| formula | symmetry | functional | remark | result | expt. |
|---|---|---|---|---|---|
| caesium bismuth telluride (CsBi4Te6) | #12 | rVV10 | - | lattice constant a 52.901 Å; lattice constant b 4.492 Å; lattice constant c 14.625 Å; cell angle β 101.42 degrees | a = 51.92, b = 4.402, c = 14.512 Å (single crystal, 293 K, single-crystal X-ray diffraction, on the paper's own axes) |
| Ca2AlTaO6 | #14 | r²SCAN | - | lattice constant a 5.361 Å; lattice constant b 5.423 Å; lattice constant c 9.299 Å; cell angle β 125.07 degrees | - |
| BaEu2ZnO5 | #62 | RPBE | - | lattice constant a 12.749 Å; lattice constant b 5.881 Å; lattice constant c 7.386 Å | a = 7.179, b = 12.536, c = 5.791 Å (orthorhombic green phase (BaY2CuO5 type), (Pbnm setting, x-ray powder Rietveld refinement, on the paper's own axes) |
| C40 CrSi2 | P6222 | HSEsol | - | lattice constant a 4.324 Å; lattice constant c 6.249 Å | a = 4.428, c = 6.369 Å (hexagonal C40) |
| hercynite (iron(II) aluminate) | - | HSEsol | - | lattice constant a 8.084 Å | a = 8.14 Å (spinel) |
| delafossite copper(I) gallium oxide | #166 | AM05 | - | lattice constant a 2.978 Å; lattice constant c 17.134 Å | a = 2.98 Å (delafossite) |
| rock-salt calcium monotelluride | - | optB86b-vdW | - | lattice constant a 6.334 Å | a = 6.345 Å (rocksalt) |
| wurtzite-stannite Cu2CdGeS4 | Pmn21 | r²SCAN-L | - | lattice constant a 7.723 Å; lattice constant b 6.560 Å; lattice constant c 6.311 Å | a = 7.692, b = 6.555, c = 6.299 Å (diffraction, on the paper's own axes) |
| L21 Ru2VGe | - | rev-vdW-DF2 | - | lattice constant a 5.994 Å | - |
| 1T-platinum(IV) sulfide | #164 | r²SCAN+D4 | - | lattice constant a 3.551 Å; lattice constant c 5.202 Å | a = 3.543, c = 5.039 Å (Cd(OH)2 type, 293 K, X-ray powder diffraction) |
| cobalt difluoride (CoF2) | #136 | PBE+D3 | D3 may have made this false | lattice constant a 4.701 Å; lattice constant c 3.205 Å | a = 4.695, c = 3.182 Å (rutile, 300 K) |
| cubic disodium sulfide | - | vdW-DF2 | - | lattice constant a 6.585 Å | a = 6.53 Å (fluorite, X-ray diffraction) |
| delta-tungsten monocarbide | - | r²SCAN0 | - | lattice constant a 2.894 Å; lattice constant c 2.822 Å | a = 2.894, c = 2.83 Å (hexagonal) |
| MgFe2O4 | Imma | vdW-DF-cx | - | lattice constant a 5.849 Å; lattice constant b 5.954 Å; lattice constant c 8.267 Å | - |
| lanthanum hexaboride (LaB6) | #221 | MS2 | - | lattice constant a 4.133 Å | a = 4.157 Å (cubic hexaboride, 300 K, powder XRD) |
| rhombohedral tetraboron carbide | #166 | optB88-vdW | - | lattice constant a 5.645 Å; lattice constant c 12.106 Å | a = 5.6, c = 12.1 Å |